HISS gives ordered In<sub>0.5</sub>Ga<sub>0.5</sub>Sb in Pmc2<sub>1</sub> a calculated lowest direct bandgap of 0.642 eV and a directional harmonic mean hole mass ⟨1/m<sub>h</sub>*⟩⁻¹ of 0.094 m_0. Experimentally, In0.5Ga0.5Sb (alloy, F-43m) has a band gap of 0.43 eV and a hole mass of 0.37 m_e (polycrystal, 1.3e+20 carriers per cm³, 300 K, p-type, infrared reflectivity). PBEsol+D3 gives a 2D sheet of monoclinic gallium telluride in C2/m (2-layer slab) a calculated lowest direct bandgap of 1.371 eV. Experiment gives GaTe (C2/m) a band gap of 1.67 eV (nanostructure, 4 layers, room-temperature photoluminescence peak). HSE12s predicts that the ordered Rb<sub>0.5</sub>Li<sub>0.5</sub>Br (1 0 0) surface in Immm (10.7 Å thick film) has a calculated lowest direct bandgap of 5.098 eV. HSE06+D3 gives a 2D sheet of InLuI<sub>6</sub> in C2 (2-layer slab) a calculated lowest direct bandgap of 2.727 eV. HSE06 predicts that Hf<sub>2</sub>La<sub>2</sub>O<sub>5</sub>Se<sub>2</sub> in I4/mmm has a calculated lowest direct bandgap of 2.759 eV. PBEsol+D3(BJ) gives potassium borohydride (KBH<sub>4</sub>) in P4<sub>2</sub>/nmc a calculated lowest direct bandgap of 6.063 eV. LDA gives the (100) surface of CsRbH2Cl4 in I422 (10.7 Å film) a calculated lowest direct bandgap of 4.913 eV. HSE06 predicts that the ZnLiRbO<sub>2</sub> (1 1 0) surface in C2/m (12.7 Å thick film) has a calculated lowest direct bandgap of 2.912 eV. SCAN+rVV10 predicts that SnBe<sub>2</sub>SiP<sub>4</sub> in I-4 has a calculated lowest direct bandgap of 1.524 eV. r2SCAN+rVV10 gives FeSbSe in P2<sub>1</sub>/c a calculated lowest direct bandgap of 0.775 eV. HSE06 gives the AlGeO<sub>3</sub> (11-20) surface in P-31m (7.3 Å thick film) a calculated lowest direct bandgap of 4.100 eV. HSE06 predicts that the (10-11) surface of Ti2SnO6 in P-31m (12.4 Å film) has a calculated lowest direct bandgap of 4.024 eV. vdW-DF2 predicts that AuSbTe in C2/c has a calculated lowest direct bandgap of 0.529 eV. mBEEF gives the Hg<sub>2</sub>Cd<sub>3</sub>S<sub>2</sub>Te<sub>3</sub> (11-20) surface in R3m (4.4 Å thick film) a calculated lowest direct bandgap of 1.878 eV. HSE06 gives the (010) surface of BaO6Cl2 in Fdd2 (10.0 Å film) a calculated lowest direct bandgap of 7.106 eV. HISS+SOC gives Pb2PdCl6 in P21/c a calculated lowest direct bandgap of 3.764 eV. HSE06 gives the (100) surface of Rb2PdH4 in I4/mmm (15.0 Å film) a calculated lowest direct bandgap of 3.747 eV. HSE06 predicts that BaHAt in P4/nmm has a calculated lowest direct bandgap of 3.495 eV and a directional harmonic mean hole mass ⟨1/m<sub>h</sub>*⟩⁻¹ of 0.539 m_0. HSE06 gives the Cu<sub>2</sub>BeBr<sub>4</sub> (1 0 0) surface in I-42m (5.6 Å thick film) a calculated lowest direct bandgap of 4.139 eV. HSE06 gives a (10-10) film of GaF3 (about 7 Å thick, with H for the outermost F) a calculated lowest direct bandgap of 7.105 eV. LDA predicts that the NiRb<sub>2</sub>Sb<sub>2</sub> (1 0 0) surface in Cmcm (7.3 Å thick film) has a calculated lowest direct bandgap of 0.452 eV. MGGAC gives the KRbS (1 0 0) surface in Pnma (12.2 Å thick film) a calculated lowest direct bandgap of 2.400 eV. r2SCAN+rVV10 predicts that Bi<sub>2</sub>Se<sub>2</sub>Te in R3m has a calculated lowest direct bandgap of 0.638 eV. When Bi2Se2Te (alloy, R-3m) is measured, the band gap is 0.25 eV (ARPES at 10-80 K). HSE06 predicts that Mg<sub>2</sub>SrP<sub>2</sub>O<sub>8</sub> in P-3 has a calculated lowest direct bandgap of 6.681 eV. r2SCAN gives the IrAsTe (0 1 0) surface in Pca2<sub>1</sub> (6.2 Å thick film) a calculated lowest direct bandgap of 0.957 eV. GW (G₀W₀@r2SCAN) gives a 2D sheet of alpha-zirconium nitride chloride (3-layer slab) a calculated lowest direct bandgap of 3.067 eV. As measured, bulk ZrNCl (R-3m) has a smallest direct gap of 3.4 eV (at an unstated temperature, by optical absorption). HSE06 gives the CdBe<sub>2</sub>Se<sub>3</sub> (0 1 0) surface in Fdd2 (17.4 Å thick film) a calculated lowest direct bandgap of 3.345 eV. r2SCAN gives the CaSb (11-20) surface in R3m (7.2 Å thick film) (remark: doubtful: the gap is so narrow that the bands may be crossed or inverted) a calculated lowest direct bandgap of 0.141 eV. HSE06 predicts that the ordered Cd<sub>0.5</sub>Zn<sub>0.5</sub>S (1 1 0) surface in I-42d (4.0 Å thick film) has a calculated lowest direct bandgap of 3.463 eV. HSE06 predicts that the IrMgRbCl<sub>6</sub> (11-20) surface in P312 (9.4 Å thick film) has a calculated lowest direct bandgap of 2.449 eV. HSE12 gives the (11-20) surface of Cs5AuAs2 in R-3m (9.2 Å film) a calculated lowest direct bandgap of 0.598 eV. HSE06 gives the K<sub>2</sub>FrH<sub>3</sub> (11-20) surface in P-3m1 (6.2 Å thick film) a calculated lowest direct bandgap of 2.998 eV.